Simulation summary

HSE06 gives Al6NP4As (space group P3m1) (at 2 GPa) a calculated band gap of 1.07 eV.
Measurements on WMgO4 (P2/c) find a band gap of 4.06 eV (wolframite, direct, optical absorption). MN15-L predicts that huanzalaite (WMgO4) has a calculated band gap of 4.07 eV.
r²SCAN-L predicts that tetragonal HfCrPd6 intermetallic (space group P4/mmm, no. 123) has a calculated band gap of 0.00 eV.
GW (G₀W₀@LDA) predicts that tetragonal rubidium lithium selenide (RbLiSe) (space group P4/nmm, no. 129) (+2.4% strain applied along the [100] axis) has a calculated band gap of 3.69 eV.
Measurements on unstrained Y3GaO6 (Cmc21) find a band gap of 5.49 eV (powder, UV-visible absorption). HSE06 predicts that orthorhombic yttrium gallium oxide (Y3GaO6) (space group Cmc2_1, no. 36) (+2% biaxial strain parallel to (001)) has a calculated band gap of 5.21 eV.
HSE06 predicts that monoclinic potassium sodium thorium chloride (KNaThCl6) (space group Cm, no. 8) has a calculated band gap of 6.53 eV.
DSH gives triclinic Ta2PbO2F8 (space group P-1, no. 2) a calculated band gap of 8.15 eV.
HSE06 gives monoclinic tin platinum selenide (Sn2PtSe6) (space group C2/m, no. 12) a calculated band gap of 1.05 eV.
TPSS predicts that HfGa2-type Al2Ti has a calculated band gap of 0.00 eV.
HSE06 gives InGa3P2As2 (space group R3m) a calculated band gap of 1.01 eV.
rev-vdW-DF2+SOC gives tetragonal manganese iron selenide (MnFeSe2) (space group P-4m2, no. 115) a calculated band gap of 0.00 eV.
r²SCAN+D3(BJ)-ATM predicts that monoclinic C2H8FN4O4P (space group Cc, no. 9) (3 GPa) has a calculated band gap of 5.47 eV.